| compound | symmetry | theory | calculated energy gap [eV] | experiment |
|---|---|---|---|---|
| Zn2SiSe4 | I-42m | HSEsol | 3.12 | - |
| Ca6IrHg3 | Immm, #71 | r2SCAN | 0.00 | - |
| Ag2Se | R-3, #148 | HSE06 | 2.50 | Ag2Se (P212121): band gap = 0.08 eV (293 K) |
| Cs2LiScI6 | Fm-3m | G0W0 with spin-orbit coupling | 4.18 | - |
| YPtCd2 | Fm-3m, #225 | r2SCAN | 0.00 | - |
| ordered In0.4Al0.6F3 | P-6m2, #187 | HSE06 | 7.39 | - |
| Li3Sc(BO3)2 | P2_1/c, #14 | HSE06 | 6.73 | - |
| NaScAs2O7 | C2 | r2SCAN | 4.62 | - |
| Cs3Bi | Fm-3m, #225 | HSE06 | 0.80 | band gap = 0.55 eV (β) |
| BeGeF4 | P2_1, #4 | HSE06 | 6.57 | - |
| RbSn3As3 | Cmc2_1, #36 | HSE06 | 1.41 | - |
| RbAlGe2O6 | P-31m, #162 | HSE06 | 5.98 | - |
| Ti3TaAl4 | I4/mmm, #139 | PBE | 0.00 | - |
| LaPtAl2Si | I4mm, #107 | PBE | 0.00 | - |
| BeScAlS4 | Pnma | r2SCANh | 2.56 | - |
| CsAg3Se2 | C2/m, #12 | HSE06 | 1.10 | - |
| CsPO3 | P2_1, #4 | DD-r2SCANH with spin-orbit coupling | 9.44 | - |
| La2Pd2Cu15 | C2/m | r2SCAN | 0.00 | - |
| LuSiF7 | P2_1, #4 | HSE06 | 10.14 | - |
| LaMnTl | P4/nmm | r2SCAN | 0.00 | - |
| As3OS5I | P-1, #2 | r2SCAN+D4 | 1.72 | - |
| ThRhIrZn | P4/nmm | r2SCAN | 0.00 | - |
| Pa2FeSi3 | Imm2, #44 | r2SCAN | 0.00 | - |
| BaHfF6 | Cmme | HSE06 | 9.55 | - |
| NaBiHf2O6 | Amm2 | HSE06 | 4.77 | - |
| PbBiO2I | I4mm, #107 | HSE06 | 2.63 | PbBiO2I (alloy, I4/mmm): band gap = 2.2 eV (absorption edge in diffuse reflectance at ambient pressure) |
| Na3LaO2(O2) | P6_3/mmc, #194 | r2SCAN | 2.92 | - |
| NiMnI2 | R3m, #160 | HSE06 | 2.03 | - |
| CsLiSe | P4/nmm, #129 | HSEsol | 3.26 | - |
| LaHf4TaO12 | Imm2 | PBE | 1.76 | - |
| CsCuZrSe3 | Cmcm | HSE06 | 1.00 | - |
| Tl2WO4 | C2, #5 | PBE | 3.57 | - |